Simulation summary

r2SCAN+rVV10 predicts that YZrTe in I4/mmm has a volume of 24.7 Å³ per atom. r2SCAN gives cubic SrHfO$_3$ in Pm-3m a volume of 14.0 Å³ per atom. r2SCAN predicts that BaRh in Cmcm has a volume of 30.5 Å³ per atom. r2SCAN gives Zr$_5$Pt$_3$ in P6$_3$/mcm a volume of 19.9 Å³ per atom. r2SCAN gives Hf$_2$Pb$_2$S in P-3m1 a volume of 24.5 Å³ per atom. r2SCAN predicts that Ca$_3$Sc$_2$O$_6$ in C2/m has a volume of 13.5 Å³ per atom. r2SCAN+rVV10 predicts that SbTe$_3$ in C2 has a volume of 32.6 Å³ per atom. r2SCAN gives La3Ru7B2 in R-3m a volume of 16.3 Å³ per atom. r2SCAN gives LiAlSi2O6 in C2/c a volume of 9.7 Å³ per atom. Experimentally, it has a volume of 9.71 Å³/atom (54 K, diffraction). r2SCAN+rVV10 predicts that SnGeTe$_2$ in R3m has a volume of 29.5 Å³ per atom. PBE gives LaYRu4 in P-3m1 a volume of 18.5 Å³ per atom. r2SCAN+rVV10 predicts that PdHf$_2$S$_6$ in P-3m1 has a volume of 21.1 Å³ per atom. PBE predicts that NiBe$_3$ in Pm-3m has a volume of 8.5 Å³ per atom. r2SCAN+rVV10 predicts that BaSeS in P4/mmm has a volume of 30.3 Å³ per atom. PBE gives B2 TaRu in Pm-3m a volume of 16.0 Å³ per atom. As measured, it has a volume of 16.19 Å³/atom (diffraction). r2SCAN gives DyMgCo$_3$Ni in R3m a volume of 14.2 Å³ per atom.